yttrium platinum telluride (Y₄PtTe) (space group Pnma)
functional: DFT (r2SCAN)
shear modulus G: 32 GPa
tensile modulus: 81 GPa

black phosphorus (P)
functional: r²SCAN+rVV10
shear modulus G: 22 GPa
tensile modulus: 55 GPa
experimental value: Young's modulus = 46 GPa (black phosphorus, suspended few-layer flakes 4-30 nm thick, in high vacuum, AFM nanoindentation); P (white, I-43m): shear modulus = 1.77 GPa

G-phase Zr₆Ni₇Al₁₆
functional: DFT (r2SCAN)
shear modulus G: 101 GPa
tensile modulus: 244 GPa

LiBiBr4 (space group C2/m)
functional: r²SCAN+rVV10
shear modulus G: 9 GPa
tensile modulus: 22 GPa

AuCN (space group P6mm)
functional: r²SCAN+rVV10
shear modulus G: 30 GPa
tensile modulus: 78 GPa

ThMnAl (space group Imma)
functional: DFT (r2SCAN)
shear modulus G: 51 GPa
tensile modulus: 123 GPa

Sc5Hf5Ge6 (space group Amm2)
functional: DFT (r2SCAN)
shear modulus G: 82 GPa
tensile modulus: 200 GPa

CaNiGa₄ intermetallic (space group Cmcm)
functional: DFT (r2SCAN)
shear modulus G: 47 GPa
tensile modulus: 117 GPa

Ni₃Ir intermetallic (space group Pnma)
functional: DFT (r2SCAN)
shear modulus G: 110 GPa
tensile modulus: 287 GPa

Hf2ON2 (space group P1)
functional: r²SCAN+rVV10
shear modulus G: 109 GPa
tensile modulus: 282 GPa

Hf2N (space group Pnnm), no spin
functional: DFT (r2SCAN)
shear modulus G: 119 GPa
tensile modulus: 298 GPa

NbV3O8 (space group Amm2)
functional: r²SCAN+U
shear modulus G: 98 GPa
tensile modulus: 253 GPa

Y2Ir2Al (space group Immm)
functional: DFT-LDA
shear modulus G: 46 GPa
tensile modulus: 124 GPa

AgGe₃Te₄ (space group Pm)
functional: DFT (r2SCAN)
shear modulus G: 14 GPa
tensile modulus: 38 GPa

ordered Ba₀.₀₆₂₅Sr₀.₉₃₇₅O (space group Im3̄m)
functional: r²SCAN+rVV10
shear modulus G: 59 GPa
tensile modulus: 147 GPa

Ti4In2CO (space group P-3m1)
functional: r²SCAN+rVV10
shear modulus G: 87 GPa
tensile modulus: 217 GPa

mercury indium sulfide (Hg₅In₂S₈) (space group I4̄m2)
functional: DFT (r2SCAN)
shear modulus G: 15 GPa
tensile modulus: 41 GPa

lanthanum chromium antimonide (LaCrSb₃) (space group Pbcm)
functional: r²SCAN+rVV10
shear modulus G: 35 GPa
tensile modulus: 90 GPa

HfTeSe (space group P3m1)
functional: r²SCAN+D4
shear modulus G: 20 GPa
tensile modulus: 48 GPa

Rb₂Sn(OH)₆ (space group R3̄)
functional: r²SCAN+rVV10
shear modulus G: 15 GPa
tensile modulus: 41 GPa

yttrium hafnium nitride (YHf₂N₃) (space group P3̄m1)
functional: r²SCAN+rVV10
shear modulus G: 173 GPa
tensile modulus: 420 GPa

ordered Mg₀.₅Hg₀.₂₅Zn₀.₂₅S (space group I4̄2m)
functional: DFT (r2SCAN)
shear modulus G: 22 GPa
tensile modulus: 59 GPa

Sc₆Fe₂In intermetallic (space group Immm)
functional: DFT (r2SCAN)
shear modulus G: 36 GPa
tensile modulus: 92 GPa

MAX-phase Cr₂AlC
functional: DFT-LDA
shear modulus G: 153 GPa
tensile modulus: 371 GPa
experimental value: shear modulus = 116 GPa (211 MAX phase), Young's modulus = 245 GPa (polycrystal, ultrasonic speeds of sound)

Nb2CP (space group P63/mmc)
functional: DFT (r2SCAN)
shear modulus G: 148 GPa
tensile modulus: 366 GPa

strontium beryllium hafnium oxide (Sr₂₃BeHf₄O₃₂) (space group Cmmm)
functional: DFT (r2SCAN)
shear modulus G: 55 GPa
tensile modulus: 137 GPa

WGa₁₅Ge₄Sb₈Te₄ (space group Cm)
functional: r²SCAN+rVV10
shear modulus G: 27 GPa
tensile modulus: 70 GPa

Ge₁₅TcTe₈Se₈ (space group P1)
functional: DFT (r2SCAN)
shear modulus G: 21 GPa
tensile modulus: 51 GPa

palladium gallium germanide (Pd₄GaGe₃) (space group Cm)
functional: DFT (r2SCAN)
shear modulus G: 26 GPa
tensile modulus: 72 GPa

triclinic NiV₂O₆
functional: DFT (r2SCAN)
shear modulus G: 64 GPa
tensile modulus: 162 GPa

Cd24Zn7CoO32 (space group Cm)
functional: DFT (r2SCAN)
shear modulus G: 20 GPa
tensile modulus: 58 GPa

CuSbS (space group Pnma)
functional: DFT (r2SCAN)
shear modulus G: 27 GPa
tensile modulus: 71 GPa